| compound | symmetry | system | theory | result | measured |
|---|---|---|---|---|---|
| magnesium zinc mercury telluride (MgZn$_{3}$Hg$_{2}$Te$_{6}$) | C2, no. 5 | (001) in-plane biaxial strain of -0.8% | PBEsol | effective mass of electrons 0.06 m₀ | - |
| Ag$_{2}$CdZn$_{3}$Ga$_{2}$S$_{8}$ | P1, no. 1 | - | HSEsol | calculated lowest direct bandgap 2.549 eV | - |
| AlGaS$_{2}$Se | Cm, no. 8 | - | r2SCAN | average distance from the Al site to its 4 nearest neighbors 2.302 Å | - |
| CIN | R3m | at 2 GPa | DD-RSH-CAM | calculated bandgap energy 6.77 eV | - |
| TiAgGa intermetallic | P6$_{3}$/mmc, no. 194 | - | rSCAN | formation energy -0.19 eV atom⁻¹ | - |
| zirconium monosilicide | Cmmm, no. 65 | - | LAK | volume per atom 18.7 A^3/atom | ZrSi (Cmcm): volume = 17.49 Å³/atom (diffraction) |
| CdZnTe2 | Pmn21 | - | PET-OMat-S (machine-learned potential) | energy per atom referenced to the I$\bar{4}$2d atomic arrangement 4.285 meV/atom | - |
| Fe$_{14}$CoPt intermetallic | I4/mmm, no. 139 | - | r2SCAN | electronic density of states near the Fermi level (within about 0.4 eV) 0.524 states/eV per atom; DOS spin polarization near E$_{F}$ -41.52 %; largest local spin magnetic moment μ$_{spin}$ 2.751 μB | - |